First-principles data

Within r2SCAN, hexagonal Hf₂W₃N₆ (space group P6₃/mcm) is found to have a magnetic moment of 0.00 μ_B/atom. Li2SrGeTe4 (space group I-42m) was studied in r2SCAN+rVV10, where its density equals 4.72 g/cm³ and its atomisation energy per atom equals 3.37 eV/atom. cubic CaIn₂O₄ (space group Fd-3m) was studied in PBEsol, where its modulus of rigidity equals 39 GPa and its elastic modulus equals 107 GPa. Within r2SCAN, orthorhombic Sc₂CuGe (space group Amm2) is found to have a formation energy per atom of -0.62 eV/atom. monoclinic Na₁₀LiAl₁₁O₂₂ (space group Cm) was studied in derived from HSE06, and from the study of self-trapping (r2SCAN, with the carrier's self-interaction removed), with any spin-orbit correction, where its computed band gap (including any spin-orbit correction) minus the self-trapped hole level depth equals 2.54 eV. Within r2SCAN, SnGe2Si (space group I-42d) is found to have a formation energy per atom of 0.04 eV/atom. Within r2SCAN, hexagonal Eu₂BeSi₃ (space group P6₃/mmc) is found to have a magnetic moment of 0.00 μ_B/atom. Within r2SCAN+rVV10, tetragonal CuAlI₄ (space group P-42c) is found to have a density of 4.70 g/cm³, an energy relative to competing phases of -23 meV atom⁻¹ and an atomisation energy per atom of 2.86 eV/atom. Within r2SCAN+rVV10, the (010) surface of Al3AsS3 (space group Cmc21) is found to have a surface energy per unit area of 0.59 J/m2. AlIr2O6 (space group Pbcn) was studied in r2SCAN, where its magnetic moment equals 0.09 μ_B/atom. Within r2SCAN, tetragonal Cu₂Se (space group P42₁2) is found to have an atomic volume of 19.0 Å^3/atom. In experiments on Cu2Se (F-43m), the volume is 16.60 Å³/atom (diffraction). Within r2SCANh, hexagonal HfPtGe (space group P6₃mc) is found to have an atomic volume of 18.9 Å^3/atom. Within r2SCAN, orthorhombic BaSrLaInO₅ (space group Pnma) is found to have a magnetic moment of 0.00 μ_B/atom. cubic PdAuIn₂ (space group Fm-3m) was studied in r2SCAN, where its formation energy per atom equals -0.32 eV/atom. Within r2SCAN, monoclinic Cu₃HfTa₃O₁₂ (space group P2/c) is found to have an atomic volume of 11.5 Å^3/atom. MoTeO6 (space group P21) was studied in r2SCAN+U, where its computed E_gap equals 2.23 eV. Within r2SCAN+rVV10, orthorhombic PaO(BO₃) (space group Pmma) is found to have a bulk elastic modulus of 158 GPa. orthorhombic UHf₃C₄(201) surface (space group Cmmm) was studied in r2SCAN (remark: on (201), N next to U, H to C and U), where its dissociation barrier of adsorbed NH₃ (r2SCAN) equals 0.78 eV and its NH₃ dissociation TS energy (r2SCAN) equals -0.09 eV. Within a fit to the RPA's screening (on r2SCAN's bands), monoclinic GeSiB₅ (space group P2₁/c) is found to have a screening wavenumber of 1.37 Å⁻¹. monoclinic Ga₂O₃ was studied in HSE06, where its computed direct gap E_g^dir equals 4.15 eV and its computed electronic band gap E_g with SOC included equals 4.13 eV. As measured, it has a smallest direct gap of 4.76 eV (β, monoclinic) and a band gap of 4.8 eV (approximate). Within r2SCAN, orthorhombic Y₃Pd₃Ga₈(001) surface (space group Immm) is found to have a work function of 3.85 eV. LiPd3O4 (space group Pmmm) was studied in r2SCAN, where its computed E_gap equals 0.00 eV. trigonal Ta₈Pt₂C₇ (space group P-3m1) was studied in r2SCAN, where its magnetic moment equals 0.00 μ_B/atom. orthorhombic ScTiNiSi₂(121) surface (space group Pmmn) (treated as non-magnetic) was studied in r2SCAN, where its surface energy per unit area equals 1.74 J/m2.